Within SCAN, Ti4Si3Ge (Fmmm, no. 69) is found to have a calculated band gap Eg of 0.00 eV.

MgFeF4 (Cmmm, no. 65) was studied in PET-OMat-S (machine-learned potential), where its bulk modulus equals 92 GPa.

Within r²SCAN, KCrAs2O7 (C2) is found to have a net magnetic moment μ of 0.27 μ_B/atom.

SiPCl (P1, no. 1) (+1.6% [001] uniaxial strain, lateral dimensions fixed) was studied in PBE+D3(BJ) (remark: doubtful: it relaxed to a cell whose proportions differ from the given one's by over 8%), where its directionally averaged hole effective mass (harmonic mean) equals 0.361 m₀, its energy relative to the unstrained structure equals 1.833 meV atom⁻¹ and its σ (uniaxial, tension positive) equals 1.497 GPa.

MoSiC2 (R3m) was studied in r²SCAN, where its V/N equals 11.6 Å³ per atom.

Within r²SCAN, CdInS2Br (C2/m) is found to have an effective mass of electrons of 0.48 m₀.

Within rSCAN, cubic TiO2 (Fm-3m, no. 225) is found to have a calculated band gap Eg of 1.50 eV. As measured, TiO2 (anatase, I41/amd) has a band gap of 3.2 eV.

Within PET-MAD-S 1.6 (machine-learned potential), ZnCu2 (I4/mmm, no. 139) (remark: without LO-TO splitting) is found to have a highest Γ-point phonon frequency of 201 cm^-1.

WVS2Se2 (P3m1) was studied in SCAN, where its average DOS within approximately ±0.2 eV of the Fermi level equals 0.113 states/eV per atom, its spin polarisation in the vicinity of the Fermi level equals -59.47 % and its largest atomic spin magnetic moment equals 1.001 μB.

PdNi3GeSi (P3m1, no. 156) was studied in PET-OMat-S (machine-learned potential), where its formation energy from the elements equals -0.40 eV per atom.

InGaAl3P5 (Imm2, no. 44) (under biaxial strain of +1.2% in the (010) plane) was studied in PBE+D4, where its effective mass of electrons equals 0.37 m₀.

Within r²SCAN, Be2Pd3 (Fmmm, no. 69) is found to have a calculated density of 9.401 g/cm^3, a mean NN distance of 2.388 angstrom, a lattice parameter a of 3.928 angstrom, a b of 3.933 angstrom, a c-axis lattice parameter of 15.43 angstrom and an average Be-site bond length (12 nearest neighbors) of 2.538 angstrom.

Within LDA, VFe2Al (Fm-3m, no. 225) (ε_[001] = -4.5%, uniaxial) (remark: doubtful) is found to have an average DOS within approximately ±0.2 eV of the Fermi level of 0.141 states/eV per atom.

Within PBEsol, Cs2NaAuCl6 (I4/mmm) (remark: doubtful: it includes the strain energy of another functional's geometry) is found to have a formation energy from the elements of -1.32 eV per atom.

Within PBEsol, W (Im-3m, no. 229) is found to have a c44 of 152.9 GPa, a VRH Poisson's ratio of 0.291, a speed of sound (longitudinal, polycrystalline) of 5.246 km s⁻¹, a transverse sound velocity vt of the polycrystalline aggregate of 2.848 km s⁻¹ and a Debye characteristic temperature from elastic data of 377.9 K. When W (Im-3m) is measured, the C44 is 151.4 GPa (single crystal), the Poisson's ratio is 0.28 (wire), the longitudinal speed of sound is 5410 m/s, or 5.41 km/s, the transverse speed of sound is 2887 m/s (293 K) and the Debye temperature is 315 K (bcc, calorimetric).

V4MoN5 (R-3m, no. 166) was studied in GFN1-xTB (tight binding) (remark: doubtful: it relaxed to a cell whose proportions differ from the given one's by over 8%; without LO-TO splitting), where its highest Γ-point phonon frequency equals 439 cm^-1.

HgZn3S4 (P-4m2, no. 115) (under biaxial strain of +2.4% in the (001) plane) was studied in PBEsol, where its (001) out-of-plane strain equals -3.109 %.

Within LDA, AlB3N4 (Pmm2, no. 25) (remark: doubtful: it includes the strain energy of another functional's geometry) is found to have a formation energy from the elements of -1.31 eV per atom.

MnNiCl2I2 (Cm, no. 8) (+2.4% [001] uniaxial strain, lateral dimensions fixed) was studied in LDA, where its largest atomic spin magnetic moment equals 4.377 μB, its energy relative to the unstrained structure equals 3.106 meV atom⁻¹ and its σ (uniaxial, tension positive) equals 1.804 GPa.

Within EAM (force field), NiCu3 (R-3m, no. 166) is found to have a V/N of 11.6 Å³ per atom.

Within PBE, Ta2NbMoCo8 (P3m1, no. 156) (ε_[0001] = +0.8%, uniaxial) is found to have a mean strain normal to the load axis of -0.220 %.

Na2NiO2 (P21/m, no. 11) was studied in PBEsol, where its V/N equals 12.0 Å³ per atom. Experimentally, Na2NiO2 (Cmc21) has a volume of 11.84 Å³/atom (diffraction).

Sn2SbVO6 (Pmm2) was studied in HSE06, where its calculated band gap Eg equals 0.00 eV.

ScPb2NbO6 (Pmm2) (-1.5% biaxial strain in the (010) plane) was studied in PBE (remark: doubtful), where its directionally averaged hole effective mass (harmonic mean) equals 0.551 m₀.